cubic BAs in F-43m
functional: AM05
theoretical direct band gap: 3.241 eV
experimental value: smallest direct gap = 4.12 eV (zinc blende, 300 K, spectroscopic ellipsometry)

Sc3SbBi2 in P-3m1
functional: r²SCAN
average DOS within approximately ±0.2 eV of the Fermi level: 0.157 states/eV per atom

SrHgSi in P63/mmc, +1.6% uniaxial strain along [0001]
functional: PBEsol
remark: doubtful: the k-mesh, or the interpolation on it, may be too coarse; without LO-TO splitting
top zone-centre optical mode: 268 cm-1

VRuCoSi3 in R3m
functional: HSE06
E_form: -0.32 eV/atom